r²SCAN predicts that SrRhPF (P4/nmm) has an electronic density of states near the Fermi level (within about 0.4 eV) of 0.423 states/eV per atom. GGA-PBEsol gives the (100) CaCoSi surface (P4/nmm) (5.8 Å thick layer) a WF of 2.90 eV. mTASK predicts that a neutral C vacancy (next to 4 Hf and 2 Ti) in HfTi4C5 (I4/mmm) (50-atom cell) has an electronic density of states near the Fermi level (within about 0.4 eV) of 0.121 states/eV per atom. r²SCAN predicts that a V_Sc (q = 0) center (site 1 of 3) in LaSc3O6 (R3) (40-atom supercell) has a total spin magnetic moment of the cell of 3 μB and a highest spin magnetic moment among all atomic sites of 0.589 μB. r²SCAN+SOC predicts that TiNb2Sn (P42/mmc) has an electronic density of states near the Fermi level (within about 0.4 eV) of 1.164 states/eV per atom. HISS predicts that the (10-11) W7Cr6 surface (R-3m) (8.2 Å thick layer) has a WF of 4.57 eV. HSE predicts that As substituting for Sn (5-fold site) in Ba3Au8Sn3 (P-1) (1 in 6) has an electronic density of states near the Fermi level (within about 0.4 eV) of 0.348 states/eV per atom. HSE12 gives the (100) Cs2IrCl4Br2 surface (I4/mmm) (14.8 Å thick layer) (remark: doubtful: this k-mesh is coarse for a metal) a VBM depth below vacuum of 7.40 eV. r²SCAN gives a Cl_S center (site 1 of 3) in Ti4PdS8 (C2/m) (site fraction 1/16) an electronic density of states near the Fermi level (within about 0.4 eV) of 0.412 states/eV per atom. PBEsol+DMFT predicts that the (010) Cu3GeO4 surface (Pmn21) (10.9 Å thick layer) has a max. long-lived d moment (PM state) of 0.003 μB, a largest instantaneous d-shell magnetic moment of 0.239 μB and a QP mass enhancement of 1.000. r²SCAN+rVV10 predicts that a Ti_Co (q = 0) center in Ti5Co3 (P63/mcm) (32-atom supercell) has an electronic density of states near the Fermi level (within about 0.4 eV) of 1.013 states/eV per atom. HSE predicts that Pb4S3Se (P21/m) has an atomic volume of 27.3 Å^3/atom. WC gives Li2TlICl2 (I-42m) an atomic volume of 26.5 Å^3/atom. r²SCAN gives a Nb_Sb (q = 0) center in Nb5GaSb2 (C2/c) (32-atom supercell) an electronic density of states near the Fermi level (within about 0.4 eV) of 0.602 states/eV per atom. GGA-PBEsol gives Bi substituting for Pt in a sheet of HfSnPtS6 (1 in 4) (remark: doubtful) a WF of 6.28 eV. PBEsol+DMFT gives CoNi4 (I4/m) a max. long-lived d moment (PM state) of 1.307 μB, a largest instantaneous d-shell magnetic moment of 1.763 μB and a QP mass enhancement of 2.717. HSE gives Bi substituting for Se in Cu2HgSnSe2Te2 (C2) (1 in 8) (remark: doubtful: it includes the strain energy of another functional's geometry) a substitution energy of 1.65 eV. LDA gives Mg2Cd4S2Te3Se (C2) (remark: doubtful: the cell and its end members may not have kept one structure) a ΔH_mix relative to MgCd2SSe2 (Immm) and MgCd2STe2 (Immm) of 7.170 meV/atom. r²SCAN predicts that the (10-10) Zr3Ir2PdAl3 surface (P-62m) (18.5 Å thick layer) has a WF of 3.94 eV. PET-OMat-S (machine-learned potential) predicts that a V_As (q = 0) center (6-fold site) in BaSrZnAs2 (Cmc21) (30-atom simulation cell, with respect to the elemental phases) has an energy of formation of 2.61 eV. HSE predicts that the (010) surface of K2HOBr (P21/m) (6.3 Å film) has a VBM depth below vacuum of 5.54 eV. r²SCAN gives a neutral Zn-on-Ta antisite in TaMn4Zn (F-43m) (24-atom cell) a DOS spin polarization near EF of 25.05 %. rev-vdW-DF2 predicts that Au2GeSb (Pmmn) (remark: doubtful: it includes the strain energy of another functional's geometry) has an enthalpy of formation of 0.05 eV/atom. PET-OMat-S (machine-learned potential) predicts that an Ag_Mg center in BaSrMgIn (F-43m) (site fraction 1/8) has a substitution energy of -0.31 eV. PET-OMat-S (machine-learned potential) gives a Ge_In center in Cd2In3AlO8 (R-3m) (site fraction 1/6) a substitution energy of 0.45 eV. HSE predicts that the (100) Sr2GaNbO6 surface (I4/m) (11.1 Å thick layer) has a computed bandgap of 4.35 eV. As measured, bulk Sr2GaNbO6 (I4/m) has a band gap of 3.8 eV (powder, diffuse reflectance). PET-OMat-S (machine-learned potential) predicts that the (101) Hf5Ru4Co surface (P4/mmm) (9.4 Å thick layer) has a surface energy of 2.43 J/m^2. HSE gives a V_Pt (q = 0) center (site 3 of 3) in La2ScPt4Al3 (P-4m2) (30-atom supercell) an electronic density of states near the Fermi level (within about 0.4 eV) of 0.564 states/eV per atom. HISS+SOC predicts that rhombohedral barium titanium oxide has a computed maximum bandgap in the neighbourhood of the Fermi energy of 4.745 eV and a computed HOMO-LUMO energy gap ΔEHL of 4.745 eV. As measured, BaTiO3 (P4mm) has a band gap of 3.3 eV (n-type). HSE predicts that a V_Nb (q = 0) center in NbMoN2 (P-6m2) (36-atom supercell) has an electronic density of states near the Fermi level (within about 0.4 eV) of 0.247 states/eV per atom. PBEsol+DMFT predicts that the (11-20) NaTl2CrCl6 surface (P-3m1) (6.9 Å thick layer) has a max. long-lived d moment (PM state) of 3.049 μB and a largest instantaneous d-shell magnetic moment of 3.208 μB. HSE gives the (010) Hf3ZrC2N2 surface (C2/m) (4.9 Å thick layer) (remark: doubtful: it includes the strain energy of another functional's geometry) a surface energy of 3.60 J/m^2.